NaCl-type MgTe was studied in LDA, where its calculated minimum vertical band gap equals 2.337 eV. Experimentally, MgTe (F-43m) has a band gap of 3.5 eV (quoted in the Experimental column of Table 1).
Within HSE, Hf4FeZn in P4/mmm is found to have a near-Fermi-level density of states (DOS, window half-width ≈ 0.2 eV) of 0.455 states/eV per atom.
Sc3CoCd in P63/mmc was studied in MACE-MPA-0 (machine-learned potential), where its polycrystalline shear modulus in the Voigt-Reuss-Hill approximation equals 23.42 GPa, its polycrystalline Young's modulus (Hill) equals 60.11 GPa, its single-crystal elastic constant C11 equals 71.26 GPa, its single-crystal elastic constant C12 equals 30.71 GPa, its single-crystal elastic constant C13 equals 31.94 GPa and its single-crystal elastic constant C33 equals 85.93 GPa.
Within GGA-PBEsol, Nb2TiZr2N5 in R3m (constrained to the Cr2TiZr2N5 lattice) is found to have a near-Fermi-level density of states (DOS, window half-width ≈ 0.2 eV) of 0.341 states/eV per atom.
Within PBE0, K3TaSeTe3 in Cmc21 (Cm chemical order, 39% hetero-pairs) is found to have a calculated energy band gap of 2.8 eV.
Rb2CdPbTe4 in P4/nbm was studied in PET-OMat-S (machine-learned potential), where its atomic volume equals 39 Å3/atom.
Within rev-vdW-DF2, VNbO5 in P4/nmm (under uniaxial strain of +1.5% in the [100] direction, other dimensions fixed) is found to have a hole eff. mass (directional harmonic avg.) of 2.387 m0, a strain energy per atom of 1.490 meV per atom and a tension-positive uniaxial stress of 2.836 GPa.
Co3CuAl3 in R3m was studied in SevenNet-0 (machine-learned potential), where its minimum optical phonon frequency ω_min at the Γ point (imaginary modes negative) equals 57.92 cm-1.
Bi12HfO20 in I23 was studied in GGA-PBEsol, where its electron effective mass equals 0.49 m0.
BI3 in P63/m (under 4 GPa pressure) was studied in N12-SX, where its calculated energy band gap equals 3.1 eV.
B7NP6 in R3m was studied in GGA-PBEsol, where its ΔE_f equals -0.4 eV atom⁻¹.
MgCu4Sn-type MgYNi4 (ε_[110] = +2%, uniaxial) was studied in HSE, where its calculated energy band gap equals 0.0 eV.